Calculated properties

orthorhombic GdCoSi2 in Cmcm / r²SCAN / V/N: 16.3 Å^3/atom
cubic Au3TiTe4 in P-43m / r2SCAN+rVV10 / V/N: 29.1 Å^3/atom
βII-Li2FeSiO4 / r2SCAN+U / V/N: 10.3 Å^3/atom; vs experimental value: volume = 10.44 Å³/atom (diffraction)
hexagonal Ti2VNi12Al in P-6m2 / r²SCAN / V/N: 11.1 Å^3/atom